According to r²SCAN, strontium copper oxide (Sr2Cu2O5) (Pbam) (uniaxial [001] strain of -1%) has a lattice constant a of 5.495 Å, a lattice constant b of 10.93 Å, a lattice constant c of 3.666 Å, a density of 5.766 g/cm³, a mean distance to the nearest neighbour of 2.020 Å and a shortest distance from O to its first shell of neighbours of 1.843 Å. In the lab, Sr2Cu2O5 (Pbam) shows a = 5.424, b = 10.837, c = 3.731 Å (powder X-ray diffraction, on the paper's own axes). According to r²SCAN, Mg4NiPtS8 (C2/m) (-1.6% uniaxial strain along [100]) has a lattice constant a of 12.47 Å, a lattice constant b of 7.174 Å, a lattice constant c of 7.304 Å, a density of 3.739 g/cm³, a mean distance to the nearest neighbour of 2.368 Å and a shortest distance from S to its first shell of neighbours of 2.294 Å.